compound  symmetry  system  theory  remark  result  experiment
indium gallium tungsten oxide (InGaWO$_6$)  P$\bar{4}$2$_1$m, #113  -  PET-OMat-S (machine-learned potential)  -  shear modulus (Hill average) 82.62 GPa; Young's modulus (Hill average) 214.6 GPa; elastic constant C11 230.2 GPa; elastic constant C12 145.8 GPa; elastic constant C13 125.0 GPa; elastic constant C33 367.5 GPa  -
Ba5Cr5O14  P-3m1  -  HSE12  not the ground state  calculated gap between filled and empty levels 2.179 eV; largest spin moment on one atom 2.813 μB  ordered moment 2.1 μB (5-layer polytype, for Cr, 5 K, neutron powder diffraction)
ordered VCl$_{1.5}$Br$_{1.5}$  P$\bar{6}$2m, #189  Ti-for-vanadium substitution (Ti$_{V}$), x_Ti = 16.7%  rev-vdW-DF2  -  density of states within about 0.4 eV of the Fermi level 0.603 states/eV per atom; spin polarisation near the Fermi level 77.09 %; net spin moment of the cell 9.008 μB; largest spin moment on one atom 1.842 μB  -
PtSTe  P2$_1$/m, #11  neutral S on the Pt site (S$_{Pt}$), calculated in a cell of 24 atoms  rev-vdW-DF2  -  density of states within about 0.4 eV of the Fermi level 0.304 states/eV per atom  -
intermetallic PtCu$_3$  P6$_3$/mmc, #194  (0001) face, 6.3 Å thin film  DFT-r2SCAN  -  surface energy 1.59 J/m²  -
intermetallic Ti$_5$Sn$_3$  P6$_3$/mcm, #193  Al-for-Sn substitution (Al$_{Sn}$), 1 in every 12 substituted  DFT-r2SCAN  -  density of states within about 0.4 eV of the Fermi level 0.812 states/eV per atom  -
platinum titanium niobium sulfide (PtTiNb$_2$S$_8$)  P3m1, #156  Zr-for-Nb substitution (Zr$_{Nb}$) (site 2 of 2), 1 in every 8 substituted  DFT-r2SCAN  doubtful: it includes the strain energy of another functional's geometry  substitution energy -1.56 eV  -
Sn$_2$Ge$_3$STe$_4$  Cm, #8  -  DFT-HSE06  -  calculated band gap 0.80 eV  -